Computed values

DFT (PBEsol) gives argutite (GeO2) ((001) plane strained biaxially by +1.5%, remaining dimensions unchanged) a calculated band gap of 1.29 eV. Experimentally, unstrained GeO2 (rutile, P42/mnm) has a band gap of 4.6 eV (single crystal, spectroscopic ellipsometry).

DFT (PBEsol) predicts that AlB2-type HfB2 [P6/mmm] has a density of states within about 0.2 eV of the Fermi level of 0.099 states/eV per atom, a shear modulus (Hill average) of 256.0 GPa, a Young's modulus (Hill average) of 580.7 GPa, an elastic constant C11 of 623.6 GPa, an elastic constant C12 of 66.71 GPa and an elastic constant C13 of 132.3 GPa. As measured, HfB2 (P6/mmm) has a shear modulus of 223 GPa (ceramic) and a Young's modulus of 581 GPa (polycrystal, 97.2% dense, micro-indentation at 3 N).

DFT (PBE) gives 2H-SiC [P63mc] a calculated band gap of 2.30 eV. Experiment gives it a band gap of 3.33 eV (2H, indirect).

PET-OMAD-S (machine-learned potential) predicts that L12 ZrAl3 [Pm-3m] has a longitudinal speed of sound in a polycrystal of 6.391 km/s, a transverse speed of sound in a polycrystal of 3.705 km/s and an elastic Debye temperature of 477.2 K. In the lab, ZrAl3 (I4/mmm) shows a Debye temperature of 577 K (single crystal, 295 K, from elastic constants, ultrasonic velocities).

DFT (PBEsol) gives tetragonal TiH2 (P = 5 GPa) a lattice constant a of 3.153 Å, a lattice constant c of 4.070 Å, a density of 4.095 g/cm³, a mean distance to the nearest neighbour of 1.876 Å, a shortest distance from H to its first shell of neighbours of 1.876 Å and a longest distance from H to its first shell of neighbours of 2.229 Å. Experiment gives TiH2 (I4/mmm) at ambient pressure a = 3.2, c = 4.27 Å (80 K). Experiment gives TiH2 (tetragonal, I4/mmm) at ambient pressure a density of 3.9 g/cm³.

DFT-LDA predicts that ilmenite-type MgSiO3 has a mean electron mass of 0.41 m_e.

DFT (r2SCAN) predicts that Zr2CN [P4/mmm] has a volume of 12.6 Å³/atom.

DFT (PBEsol) predicts that ordered LiI0.125Cl0.875 [Fm-3m] has a volume of 17.6 Å³/atom.